Compound; Symmetry; Case; Functional; Volume per atom [Å³ per atom]; lab value
Ga5P4As; R3m; +1.6% uniaxial strain along [1-100]; PBEsol; 21; -
Sn3Si4Ge7; R3m; R3m ordering, 14% unlike pairs; GFN1-xTB (tight binding); 25; -
Lu4CoSn8; Pmm2; +1% isotropic strain within the (001) plane; PBEsol; 23; -
Se (selenium); P3121; -3% isotropic strain within the (0001) plane; r2SCAN+rVV10; 26; unstrained Se (P3221): volume 27.10 Å³/atom (diffraction)
SrF2; Pnma; -; PET-OMAD-S (machine-learned potential); 14; SrF2 (Fm-3m): volume 15.54 Å³/atom (diffraction)
Ag2Li3F5; I4/mmm; at 4.5 GPa; LDA; 9; -
AlGa; P4/mmm; at 4 GPa; rVV10; 17; -
SiIn; F-43m; -; PBE; 28; -